- C15b HfNi5, -1.5% uniaxial strain along [110]: PBE (remark: doubtful) net moment 0.07 μB per atom
- LiNbO3 [C2/m], +0.8% uniaxial strain along [100]: PBEsol energy relative to the unstrained cell 0.241 meV/atom, uniaxial stress, positive in tension 1.214 GPa
- W2MoO9 [Cmmm]: PBE (remark: doubtful: the gap is so narrow that the bands may be inverted) hole mass (harmonic mean over directions) 1.920 m_e
- TlBr [Fm-3m], on the lattice of TlI: GW (G0W0 from PBE) calculated smallest direct gap 4.172 eV [observed: unstrained TlBr (Pm-3m): smallest direct gap 3.05 eV (optical)]